Computed values

Compound & Symmetry & Case & measured & Method & Remark & Volume per atom [A^3/atom] \\
\hline
orthorhombic MoTaW6 & Cmmm, #65 & - & - & PET-OMat-S (machine-learned potential) & - & 16.3 \\
monoclinic Al7Nb2Ni2Ta & Cm, #8 & - & - & SevenNet-l3i5 (machine-learned potential) & - & 15.0 \\
monoclinic ordered SnSe0.5Te0.5 & Cm, #8 & - & - & r²SCAN+rVV10 & - & 30.0 \\
tetragonal AsMgOY & P4/nmm, #129 & - & - & HSE06 & - & 18.3 \\
monoclinic BaCa5O6 & C2/m, #12 & - & - & GGA-PBEsol & - & 14.8 \\
tetragonal Co3SbSn2 & P4/mmm, #123 & - & - & r²SCAN & - & 16.0 \\
trigonal HfSe5Te5W4 & P3m1, #156 & - & - & rev-vdW-DF2 & - & 23.5 \\
orthorhombic Al5As5InSb & Pmm2, #25 & - & - & GGA-PBEsol & - & 24.7 \\
Hf6RhPb2 & P-62m & +1% uniaxial strain along [0001] & - & r²SCAN & - & 21.6 \\
monoclinic As2Mo & C2/m, #12 & ε_biax = +3.6% in the (001) plane & unstrained As2Mo (C2): volume = 16.77 Å³/atom (diffraction) & r²SCAN & - & 17.8 \\
CaSbAsO6 & P312 & - & - & HSE06 & - & 12.5 \\
tetragonal Al2CoFe & P4/mmm, #123 & P4/mmm configuration, 67% heteroatomic pairs & - & r²SCAN+rVV10 & doubtful & 11.7 \\
tetragonal MnO4Rb3 & I-42m, #121 & external pressure of 2 GPa & - & HSE06 & - & 20.0 \\
monoclinic Al2InMg2 & P2/m, #10 & - & - & HSEsol+SOC & - & 20.0 \\
tetragonal Ag5CdZn2 & I4/mmm, #139 & - & - & GGA-PBEsol & - & 16.4 \\
cubic Rh3Ti & Pm-3m, #221 & - & volume = 13.96 Å³/atom (diffraction) & PET-MAD-S 1.6 (machine-learned potential) & - & 14.0 \\